Calculated properties

compound  space group  case  experiment  theory  remark  result
ZrPdS₄  P2/m, monoclinic  -  -  vdW-DF  -  cell volume per atom 23 Å^3/atom
Sr₃PCl₃  Pm3̄m, cubic  -  -  PBE  -  hole effective mass mh* harmonically averaged over directions 0.412 m0
thortveitite-type indium disilicate  -  under uniaxial strain of +2.4% in the [100] direction  -  LDA  -  theoretical Eg 2.7 eV
TiMoN  Imma  +1% uniaxial strain along [010], other dimensions held  -  PW91  -  DOS within ~0.2 eV of EF 0.611 states/eV per atom
diamond (carbon)  -  -  smallest direct gap = 7.0 eV (diamond, approximate, optical spectrum threshold)  PBE  -  theoretical direct band gap 5.613 eV
bismuth oxyselenide  I4/mmm, tetragonal  biaxial ε∥ = +3.6%, (110) plane  -  LDA  -  theoretical direct band gap 1.035 eV
calcium fluoride  Pmc2₁, orthorhombic  -  CaF2 (Fm-3m): volume = 13.50 Å³/atom (100 K, diffraction)  PBE+D3(BJ)  -  cell volume per atom 14 Å^3/atom
ordered Sn₀.₁₂₅Si₀.₈₇₅  P4̄3m, cubic  keeping the Si₇Ge lattice  -  rev-vdW-DF2  doubtful: the gap is so narrow that the bands may be crossed or inverted  theoretical Eg 0.1 eV
Lu₂CoSn₄  Cmcm, orthorhombic  -  -  PBE  -  unit-cell parameter a 4.365 Å; b-axis length 34.02 Å; c lattice constant 4.343 Å
GaAlO3  R-3  +1.5% biaxial strain in the (0001) plane  GaAlO3 (alloy, R-3c): band gap = 6.45 eV (film, XPS energy-loss onset)  PBE  -  theoretical direct band gap 3.518 eV
BiSbSe2Te  -  sheet, +2% uniaxial strain along a shortest lattice vector  -  RPBE  -  theoretical Eg 0.9 eV
Ti₂Rh  I4/mcm, tetragonal  keeping the Zr₂Rh lattice  -  optB88-vdW  -  DOS within ~0.2 eV of EF 1.611 states/eV per atom
Cd4SSeTe2  R3m  +3% biaxial strain in the (0001) plane  -  PBE  doubtful: the gap is so narrow that the bands may be inverted  hole effective mass mh* harmonically averaged over directions 0.135 m0
arsenic triiodide  R3̄, rhombohedral  -  -  r2SCAN  -  hole effective mass mh* harmonically averaged over directions 1.320 m0
Mg₄Zn₃O₇  R3m, rhombohedral  (0001) biaxial strain, ε∥ = +1%, ε⊥ = 0  -  PBEsol  -  mean NN distance 2.126 Å; shortest O–X distance (X in the first shell) 2.113 Å; first-shell O bond distance (max.) 2.152 Å
ordered Ge₀.₅Si₀.₅O₂  C2, monoclinic  biaxial ε∥ = +2.4%, (001) plane  -  GLLB-SC  -  average electron effective mass 0.65 m0
spinel manganese gallate  -  -  -  SevenNet-l3i5 (machine-learned potential)  not the ground state  G_VRH 50.12 GPa; E_VRH 136.6 GPa; C11 203.5 GPa; C12 147.8 GPa; C44 74.24 GPa; Hill-averaged Poisson ratio 0.363
FeCoNi2  Pmm2  -  -  MACE-MPA-0 (machine-learned potential)  without LO-TO splitting  highest optical phonon frequency at Γ 257 cm^-1
zinc-blende GaN  F-43m  -  GaN (P63mc): formation enthalpy = -160 kJ/mol (298 K, thermochemical tables)  r2SCAN+D4  -  ΔEf -0.7 eV/atom
Cu₃GaN  Pm3̄m, cubic  P = 2.5 GPa  -  PBEsol  -  cell volume per atom 12 Å^3/atom
Fe₇Co  Cmmm, orthorhombic  -  -  EAM (force field)  without LO-TO splitting  highest optical phonon frequency at Γ 317 cm^-1
ordered CuGaS₁.₅Se₀.₅  C2, monoclinic  -  CuGaS1.5Se0.5 (alloy, I-42d): optical gap = 2.14 eV (temperature not clearly stated, probably 77 K, absorption)  PBEsol  doubtful  theoretical Eg 0.6 eV
LiYAgP2  Pmmm  -  -  PET-MAD-S 1.6 (machine-learned potential)  doubtful: it relaxed to a cell whose proportions differ from the given one's by over 8%  G_VRH 30.70 GPa; E_VRH 80.88 GPa; Hill-averaged Poisson ratio 0.317; polycrystalline longitudinal sound velocity 4.780 km s⁻¹; vt (polycrystal) 2.473 km s⁻¹; elastic-constant Debye temperature TD 317.0 K
HfScAuGa  F4̄3m, cubic  -  -  PBEsol  -  mass density 10.94 g/cm³; mean NN distance 2.891 Å; unit-cell parameter a 6.676 Å; Hf-site bond length averaged over the 8 nearest neighbours 2.891 Å